Relaxed structures from a DFT study of interstitial Cu in Pb2ZrTiO6 (R3m)

They can include metastable forms and reference structures, such as a clean host or a free molecule. Learned potentials proposed many of the starting structures, and made any amorphous part.

A periodic cell (CuO36Pb12Ti6Zr6, charge +1), relaxed in r2SCAN with forces of up to 0.20 eV/Å left:
61
Lattice="5.7339 -6.621 -4.7477 -2.867 8.2762 -4.7477 5.7339 6.621 4.7477" pbc="T T T"
O 4.215 2.433 -7.611
Cu 1.396 4.111 -6.39
Ti 2.947 1.627 -6.277
O 4.274 0.784 -5.291
O 4.333 5.759 -5.293
O 7.144 5.754 -5.308
O 5.608 -1.731 -5.18
O 2.84 3.23 -5.243
O 1.383 5.915 -5.205
Pb 3.045 -1.599 -4.867
Pb 5.723 3.486 -4.853
Zr 5.79 0.07 -3.92
Zr 2.858 4.95 -3.939
Zr 8.587 5.028 -3.882
Pb 6.21 -3.053 -2.913
O 4.162 -0.806 -2.865
O 5.625 1.759 -2.858
O 4.3 4.033 -2.863
O 7.017 4.117 -2.877
O 2.83 6.677 -2.854
O 4.207 9.007 -2.88
O 7.169 8.953 -2.873
O 7.189 -0.911 -2.827
O 1.286 4.148 -2.791
O 8.551 6.717 -2.841
O 1.48 8.962 -2.837
Pb 3.099 1.727 -2.559
Pb 0.209 6.662 -2.556
Pb 8.718 1.708 -2.466
Pb 5.849 6.76 -2.492
Ti 2.892 -1.584 -1.506
Ti 8.679 -1.628 -1.523
Ti 0.058 3.33 -1.517
Ti 5.78 3.338 -1.534
Ti 2.88 8.289 -1.534
O 2.77 0.025 -0.559
O 8.537 -0.026 -0.557
O 10.009 2.43 -0.555
O 4.266 2.49 -0.58
O 7.131 2.48 -0.567
O 1.454 7.388 -0.571
O 5.605 4.937 -0.526
O 7.185 7.377 -0.549
O 4.298 7.459 -0.536
O 2.912 9.897 -0.534
O 4.296 12.403 -0.529
O 1.329 2.494 -0.43
Pb 3.119 5.033 -0.214
Pb 5.865 -0.08 -0.119
Pb 0.1 0.109 -0.09
Pb 5.412 9.791 0.063
Zr 2.967 1.636 0.83
Zr 8.594 1.658 0.798
Zr 5.821 6.606 0.861
O 2.821 3.401 1.866
O 8.552 3.365 1.927
O 7.178 5.632 1.929
O 4.196 5.749 1.876
O 5.659 8.343 1.928
O 4.267 10.646 1.944
Pb 5.915 3.422 2.27

A periodic cell (CuO36Pb12Ti6Zr6, charge +2, net moment 1 μB), relaxed in HSE06:
61
Lattice="5.7339 -6.621 -4.7477 -2.867 8.2762 -4.7477 5.7339 6.621 4.7477" pbc="T T T"
O 4.116 2.514 -7.617
Ti 2.903 1.671 -6.257
O 5.706 -1.691 -5.287
O 4.251 0.857 -5.304
O 2.713 3.291 -5.294
O 4.313 5.697 -5.29
O 1.401 5.79 -5.29
O 7.12 5.794 -5.268
Pb 0.241 3.397 -4.904
Pb 2.933 -1.73 -4.799
Pb 5.933 3.353 -4.801
Pb 2.546 8.134 -4.599
Zr 5.663 -0.019 -3.978
Zr 2.955 4.925 -3.866
Zr 8.644 5.045 -3.876
O 4.166 -0.92 -2.893
Pb 9.156 1.958 -2.861
O 1.336 4.09 -2.864
O 7.035 4.163 -2.863
O 8.535 6.741 -2.85
O 7.127 8.968 -2.878
O 7.137 -0.827 -2.785
O 5.748 1.66 -2.798
O 4.331 3.958 -2.813
O 2.766 6.673 -2.831
O 1.382 9.004 -2.807
O 4.129 9.093 -2.796
Pb 0.16 6.655 -2.471
Pb 5.966 6.722 -2.522
Pb 5.821 -3.218 -2.417
Pb 2.978 1.715 -2.418
Cu 7.095 0.785 -1.688
Ti 8.675 -1.713 -1.506
Ti 2.866 -1.631 -1.5
Ti 0.08 3.34 -1.483
Ti 5.697 3.377 -1.492
Ti 2.927 8.293 -1.465
O 8.461 -0.046 -0.559
O 1.415 2.435 -0.578
O 7.095 2.41 -0.589
O 10.074 2.448 -0.559
O 1.401 7.395 -0.562
O 7.142 7.424 -0.576
O 4.303 12.358 -0.573
O 2.869 -0.045 -0.512
O 4.267 2.477 -0.532
O 5.695 4.913 -0.501
O 4.207 7.433 -0.466
O 2.759 9.87 -0.455
Pb 0.026 0.154 -0.062
Pb 2.959 5.121 -0.03
Zr 8.578 1.626 0.821
Zr 2.836 1.736 0.897
Zr 5.818 6.584 0.864
O 8.49 3.366 1.849
O 2.766 3.455 1.897
O 7.215 5.697 1.936
O 4.2 5.75 1.891
O 5.704 8.366 1.857
O 4.334 10.687 1.922
Pb 5.956 3.303 2.254
